As measured, Pd2Si (P-62m) has a volume of 13.94 Å³/atom (diffraction). When hexagonal Pd2Si [No. 189] is calculated with DFT (r2SCAN), the volume is 14.1 Å³/atom.

When Sr2PtCu [R3m] is calculated with optB88-vdW, the volume is 31.1 Å³/atom.

When Cd2Mg2S3Se [Pmm2] is calculated with HISS+SOC, the volume is 24.6 Å³/atom.

We ran SevenNet-l3i5 (machine-learned potential) on orthorhombic MgY3O [No. 47] and found that its volume is 22.6 Å³/atom.

We ran vdW-DF3-opt2 on tetragonal MgNaAgSnS4 [No. 82] and found that its volume is 24.8 Å³/atom.

We ran hybrid DFT (HSE06) on monoclinic Sr2N2Cl [No. 15] and found that its volume is 20.0 Å³/atom.

We ran DFT (PBEsol) on rhombohedral MgZn4S4Se [No. 160] (under biaxial strain of +1% in the (0001) plane) and found that its volume is 20.7 Å³/atom.

When orthorhombic Rh3Ga [No. 69] is calculated with DFT (r2SCAN), the volume is 13.7 Å³/atom.

When hexagonal Ba5SrB2P2O6 [No. 187] is calculated with r²SCAN+D3(BJ), the volume is 21.3 Å³/atom.

In experiments on MgF2 (P42/mnm) at ambient pressure, the volume is 10.73 Å³/atom (diffraction). When pyrite-type MgF2 (pressure: 2 GPa) is calculated with DFT (PBEsol), the volume is 9.9 Å³/atom.

We ran r²SCAN-L on IrAg3 [Pm-3m] and found that its volume is 16.7 Å³/atom.

We ran PET-MAD-S 1.6 (machine-learned potential) on tetragonal FrRbK2OI2 [No. 107] and found that its volume is 40.5 Å³/atom.